First-principles data

Crystal  Symmetry  Case  Method  Remark  Highest optical phonon frequency at Γ [cm^-1]  expt.
L12 NbZn3  -  -  DFT-PBE  without LO-TO splitting  235  -
titanium(IV) oxide (TiO2)  P4_2/nmc  keeping the HfO2 lattice  DFT-PBE  without LO-TO splitting  563  unstrained TiO2 (rutile, P42/mnm): highest zone-centre phonon = 24.78 THz (B2g mode, Raman scattering)
BN  Fmm2  at 1 GPa  DFT (LDA)  without LO-TO splitting  1400  BN (hexagonal, AA' stacking, P63/mmc) at ambient pressure: highest zone-centre phonon = 1367 cm⁻¹ (infrared spectroscopy)
wurtzite AlP  P63mc  -  GFN1-xTB (tight binding)  without LO-TO splitting  372  -
Zn2SSe  P-4m2  -  DFT-PBE  without LO-TO splitting  270  -
MoSeS  P-3m1  +2.4% biaxial strain in the (0001) plane  PBE+D3(BJ)  without LO-TO splitting  430  MoSeS (P3m1): highest zone-centre phonon = 442 cm⁻¹ (film, 1 layer, 10 K, Raman)
calcium carbodiimide (CaCN2)  R-3m  (0001) in-plane biaxial strain of -0.5%  DFT-PBEsol  without LO-TO splitting  2077  unstrained CaCN2 (R-3m): highest zone-centre phonon = 2031 cm⁻¹ (powder, IR absorption)
TiAl2  Fm-3m  -  DFT-PBEsol  without LO-TO splitting  326  -
Heusler MnPd2Ge  Fm-3m  -  DFT-PBEsol  without LO-TO splitting  207  -
MnFe2CoNi8  C2/m  -  MEAM (force field)  without LO-TO splitting  307  -
rhombohedral cesium trichlorogermanate  R3m  -  DFT-PBE  without LO-TO splitting  226  highest zone-centre phonon = 237 cm⁻¹ (powder, unpolarised Raman)
BaAl2SnO6  R32  -  MACE-MPA-0+D3(BJ) (machine-learned potential)  without LO-TO splitting  740  -
molybdenum(IV) telluride (MoTe2)  -  2D sheet  AM05  without LO-TO splitting  292  -
indium mononitride (InN)  -  +1.5% uniaxial deformation along [0001]  GFN1-xTB (tight binding)  without LO-TO splitting  429  InN (F-43m): highest zone-centre phonon = 457 cm⁻¹ (film, Raman scattering)
WMoO6  P4/mmm  pressurized to 9 GPa  DFT-PBE  without LO-TO splitting  1034  -
SnSiC2  P3m1  -  PET-OMAD-S (machine-learned potential)  without LO-TO splitting  827  -
Pb3HgTe4  R3m  -  DFT-PBE  without LO-TO splitting  132  -
SrLi4CTe  R3m  pressurized to 6 GPa  DFT-PBE  without LO-TO splitting  543  -
FePd3  P4/mmm  -  EAM (force field)  not the ground state; without LO-TO splitting  239  -
Cu2CN2  I4/mmm  -  MACE-MPA-0 (machine-learned potential)  without LO-TO splitting  2000  -
MgCoPCl  I-4m2  -  MACE-MPA-0 (machine-learned potential)  not the ground state; without LO-TO splitting  386  -
Lu3InGaN5  R3m  -  DFT (LDA)  without LO-TO splitting  608  -
MnPb  Pm-3m  -  PET-OMat-S (machine-learned potential)  without LO-TO splitting  110  -
CuTa  Cmcm  -  EAM (force field)  doubtful: it relaxed to a cell whose proportions differ from the given one's by over 8%; without LO-TO splitting  262  -